At the AM05 level, CoPtB (Ima2, orthorhombic) shows an electronic density of states near the Fermi level (within about 0.2 eV) of 0.873 states/eV per atom, a spin polarization near the Fermi level of -36.39 % and a max. atomic spin moment ms of 0.568 μ_B. According to PBEsol+D3(BJ), Cs2Pb2Br3Cl3 (R-3m) (+2% biaxial strain in the (0001) plane) has a strain energy of 1.896 meV per atom and a direction-averaged in-plane stress σip (positive for tension) of 0.444 GPa. At the hybrid DFT (HSE06) level, YScAlN3 (P3m1, trigonal) (uniaxially strained by +2.4% along [1-100]) shows a calculated lowest direct bandgap of 2.514 eV. According to DFT (r2SCAN), platinum has an average volume per atom of 15.4 Å^3/atom. In the lab, it shows a volume of 15.09 Å³/atom (diffraction).